Task: estimate the DFT-LDA result for HgSnS2 (Amm2).
Answer: computed band-gap energy 0.00 eV

Q: What does PET-OMat-S (machine-learned potential) give for C15 TaV2?
A: The volume is 15.1 Å3/atom.
Measurements on TaV2 (Fd-3m) find a volume of 15.29 Å³/atom (diffraction).

Q: What does HSE06 hybrid DFT give for KNa2YCl6 (No. 146) (+3% biaxial strain in the (0001) plane, other dimensions held)?
A: The computed band-gap energy is 6.61 eV.

Q: What does DFT (PBEsol) give for platinum tetrafluoride (No. 109) (+1.5% uniaxial strain along [110], other dimensions held) (remark: doubtful: the cell may not be fully relaxed)?
A: The energy relative to the unstrained structure is 0.062 meV atom⁻¹ and the σ_uniaxial (tensile > 0) is 1.123 GPa.

Task: estimate the DFT (PBEsol) result for Li7BiO6 (No. 146) (on the lattice of Li7NbO6).
Answer: average electron effective mass 0.84 m0

Q: What does r2SCAN meta-GGA give for PtNi6Au (P4/mmm) (-0.75% biaxial strain in the (001) plane)?
A: The electronic DOS in a window of about ±0.2 eV centered on the Fermi energy is 1.285 states/eV per atom, the spin polarization P close to the Fermi level is -75.88 % and the maximum local spin moment is 0.794 Bohr magnetons.

Task: estimate the DFT (PBEsol) result for ScZrNO2 (No. 24) (remark: doubtful: two programs disagree under PBEsol).
Answer: formation energy from the elements -2.77 eV per atom

Q: What does r2SCANh give for C9H5N (P-1)?
A: The computed E_g (direct) is 3.749 eV.

Q: What does DFT (PBEsol) give for WNi8 (I4/mmm) (+1.2% uniaxial strain along [100])?
A: The electronic DOS in a window of about ±0.2 eV centered on the Fermi energy is 1.215 states/eV per atom, the energy relative to the unstrained structure is 1.362 meV atom⁻¹ and the σ_uniaxial (tensile > 0) is 3.187 GPa.

Task: estimate the BEEF-vdW result for VW8 (No. 139) (+5.4% shear strain between [100] and [001]).
Answer: electronic DOS in a window of about ±0.2 eV centered on the Fermi energy 0.410 states/eV per atom, energy relative to the unstrained structure 19.50 meV atom⁻¹ and shear stress τ 7.345 GPa

Task: estimate the OFR2 result for SnIn2Se4 (No. 166).
Answer: computed band-gap energy 0.00 eV

Task: estimate the r2SCAN meta-GGA result for ordered Ge0.5Sn0.5S0.25Te0.75 (No. 99).
Answer: onset energy of strong light absorption (abs. coeff. 10/μm) 0.823 eV, optical reflectivity at a wavelength of 589 nm 64.35 %, optical constant n at 589 nm 3.796, optical constant n at 193 nm 1.192 and optical extinction coefficient at a wavelength of 193 nm 1.883

Task: estimate the HSE06 hybrid DFT result for MgZrZn (No. 129).
Answer: formation energy from the elements -0.13 eV per atom

Q: What does DD-RSH-CAM give for Bi2LaAlO6 (R3)?
A: The onset energy of strong light absorption (abs. coeff. 10/μm) is 4.785 eV, the optical reflectivity at a wavelength of 589 nm is 14.87 %, the optical constant n at 589 nm is 2.255, the optical extinction coefficient at a wavelength of 589 nm is 0.000, the optical constant n at 193 nm is 2.885 and the optical extinction coefficient at a wavelength of 193 nm is 1.172.

Task: estimate the DSH result for C10H4F2O2Te (No. 62).
Answer: computed band-gap energy 5.27 eV

Q: What does r2SCAN meta-GGA give for Ta12Cu3Ni (I4/mmm)?
A: The calculated density is 15.28 g/cm^3, the nearest-neighbor distance averaged over all atoms is 2.745 Å, the unit-cell edge length a is 5.537 Å, the unit-cell edge length c is 17.15 Å and the ⟨d⟩ from the Ta site to its 12 NNs is 2.898 Å.

Task: estimate the r2SCAN meta-GGA result for IrCoSi (No. 129) (remark: without LO-TO splitting).
Answer: maximum zone-center phonon frequency (no LO-TO splitting) 463 1/cm

Task: estimate the revTPSS result for Ga4NPSb2 (No. 160).
Answer: electronic DOS in a window of about ±0.2 eV centered on the Fermi energy 0.139 states/eV per atom

Task: estimate the r2SCAN meta-GGA result for WTi2Si2C5 (No. 160) (at 10 GPa).
Answer: unit-cell edge length a 3.130 Å, unit-cell edge length c 40.44 Å, calculated density 5.746 g/cm^3, nearest-neighbor distance averaged over all atoms 1.916 Å, min. Si–1NN distance 1.853 Å and longest Si–X distance (X = first-shell neighbor) 1.900 Å

Task: estimate the DFT-LDA result for TaMoSSe3 (No. 164) (at 8 GPa).
Answer: electronic DOS in a window of about ±0.4 eV centered on the Fermi energy 0.380 states/eV per atom

Task: estimate the rVV10 result for C4H2N2S4 (No. 14) (at 4.5 GPa).
Answer: electronic DOS in a window of about ±0.4 eV centered on the Fermi energy 0.280 states/eV per atom

Q: What does PET-MAD-S 1.6 (machine-learned potential) give for ordered Cd0.75Zn0.25S0.25Se0.75 (No. 156)?
A: The elastic tensor component C44 is 14.97 GPa, the ν (Hill average) is 0.353, the speed of sound (longitudinal, polycrystalline) is 3.773 km/s, the polycrystalline shear wave velocity is 1.799 km/s and the elastic-constant Debye temperature T_D is 202.3 K.

Task: estimate the DFT (PBEsol) result for FeCo5Ga6 (No. 71).
Answer: computed band-gap energy 0.00 eV

Q: What does r2SCANh give for silver metasilicate (No. 19) (+1.6% uniaxial strain along [010])?
A: The computed band-gap energy is 1.82 eV.